First-principles data

r²SCAN+rVV10 predicts that Tl₂TeO₂F₄ (C2/m) has a formation energy of -1.75 eV per atom.
HSE06+D3 predicts that NdRbTe₄ (P4/nbm) has a formation energy of -1.15 eV per atom.
r²SCAN gives Mn₄Sr₇O₁₅ (P2₁/c) a formation energy of -2.75 eV per atom.
rev-vdW-DF2 gives TbH₂Br (R3̄m) a formation energy of -1.14 eV per atom.
r²SCAN predicts that Sr₅O₄ (I4/m) has a formation energy of -2.55 eV per atom.
r²SCAN gives Ti4AgIn (Cmmm) a formation energy of -0.14 eV per atom.
r²SCAN gives Co₃MnB₄ (P2₁/m) a formation energy of -0.30 eV per atom.
r²SCAN gives ZnGdGe (P6₃/mmc) a formation energy of -0.74 eV per atom.
HSE gives rubidium polyphosphate (Pnma) a formation energy of -2.35 eV per atom. Measurements on RbPO3 (P21/c) find a formation enthalpy of -1237 kJ/mol (298.15 K, National Bureau of Standards evaluation of decomposition pressures).
r²SCAN gives SbSiTe₃ (R3̄) a formation energy of -0.15 eV per atom.
r²SCAN gives yttrium zirconate pyrochlore a formation energy of -3.78 eV per atom. In the lab, Y2Zr2O7 (Fm-3m) shows a formation enthalpy of -3.8838 eV/atom (298 K).
r²SCAN predicts that LuKSe₂ (R3̄m) has a formation energy of -1.99 eV per atom.